Computed values

C52H32N6 (P-1) / SevenNet-0+D3(BJ) (machine-learned potential) / min. optical phonon freq. at Γ (imag. as negative): 38.04 cm⁻¹
hexagonal Ni3In, at 4 GPa / r2SCAN+rVV10 / computed energy gap: 0.00 eV; vs lab value: Ni3In (P63/mmc) at ambient pressure: band gap = 0 eV (a metal, no gap)